Calculated properties

formula, symmetry, system, functional, remark, result, observed
S₃Se₃Sn₂Ti, -, "2D sheet, +1% uniaxial strain along a shortest lattice vector, other dimensions held", r2SCAN meta-GGA, doubtful, electron affinity 6.03 eV, -
MnNbTaV₃, "R3m, no. 160", "+2% biaxial strain in the (0001) plane, other dimensions held", DFT (PBEsol), -, density of states within about 0.2 eV of the Fermi energy 0.513 states/eV per atom, -
Al₂NbNi, "Fm3̄m, no. 225", -, DFT (PBE), -, a-axis lattice constant 6.163 Å; ρ 5.832 g/cc; ⟨dNN⟩ 2.669 Å, -
Ga₃InSe₃Te, "P3m1, no. 156", -, PBE+D3(BJ), -, volume 27.0 Å^3/atom, -
Ti2NbVO8, C2/m, at 6 GPa, DFT-LDA, -, net magnetization 0.16 μ_B/atom, -
Eu₂MgO₃, "Immm, no. 71", -2.4% biaxial strain in the (010) plane, DFT (PBEsol), -, d_max from Eu to its first coordination shell 2.479 Å; strain perpendicular to the (010) plane 1.371 %, -
Ga6N5P, P3m1, -, DFT (PBEsol), -, density of states within about 0.4 eV of the Fermi energy 0.051 states/eV per atom, -
Mo₃ReS₄Te₄, "Pm, no. 6", at 2 GPa, rev-vdW-DF2, -, density of states within about 0.4 eV of the Fermi energy 0.360 states/eV per atom, -
CHfTaW, "P6̄m2, no. 187", -, PW91, -, density of states within about 0.2 eV of the Fermi energy 0.894 states/eV per atom, -
ordered Ta₀.₅Nb₀.₅W₂, "F4̄3m, no. 216", -, WC, -, density of states within about 0.2 eV of the Fermi energy 1.045 states/eV per atom, -
HgSnBi2, R3m, -, DFT (PBE), -, density of states within about 0.2 eV of the Fermi energy 0.263 states/eV per atom; average Fermi velocity 5.250 10⁵ m/s, -
AgAlTe2, P-3m1, -1.5% biaxial strain in the (0001) plane, DFT (PBE), -, strain perpendicular to the (0001) plane 1.403 %, -
Mg₄N₄Re, "P4̄3m, no. 215", -, LAK, -, density of states within about 0.2 eV of the Fermi energy 0.663 states/eV per atom; highest spin magnetic moment among all atomic sites 0.000 μ_B, -
Fe2CoPd, P4/mmm, -, DFT (PBEsol), -, net magnetization 1.91 μ_B/atom, -
MgCdZnO3, Cm, -, DFT-LDA, -, directionally averaged hole effective mass (harmonic mean) 0.452 m₀, -
Pd₂Si (dipalladium silicide), "Pnnm, no. 58", at 15 GPa, r2SCAN+rVV10, -, density of states within about 0.4 eV of the Fermi energy 0.299 states/eV per atom, -
B19 WIr, Pmma, -, r2SCAN meta-GGA, -, density of states within about 0.2 eV of the Fermi energy 0.593 states/eV per atom; average Fermi velocity 5.960 10⁵ m/s, -
SiO2, C2, -1% uniaxial strain along [010], optB88-vdW, -, volume 17.0 Å^3/atom, "unstrained SiO2 (P3221): volume = 12.56 Å³/atom (298 K, diffraction)"
SnGe, R-3m, +3% biaxial strain in the (0001) plane, GFN1-xTB (tight binding), -, volume 29.4 Å^3/atom, -
Ba3CoSb2O9, P63/mmc, -, PBE+U, -, ΔHf -2.46 eV per atom, -
CrCl₃ (chromic chloride), -, "2D sheet, +3% biaxial strain in its plane", MS2, -, electron affinity 4.40 eV, -
LiMnNbO4, Imma, -, revPBE, not the ground state, density of states within about 0.4 eV of the Fermi energy 0.168 states/eV per atom; spin polarization near EF 41.15 %; highest spin magnetic moment among all atomic sites 4.455 μ_B, -
BaCaO₆Ti₂, "P4/mmm, no. 123", +3.6% shear strain between [110] and [001], DFT (PBE), -, strain energy 3.542 meV atom⁻¹; stress in shear 3.099 GPa, -
CdCoF₄, "Cmmm, no. 65", spins alternating (001) planes, PBEsol+U, -, net magnetization 0.00 μ_B/atom, -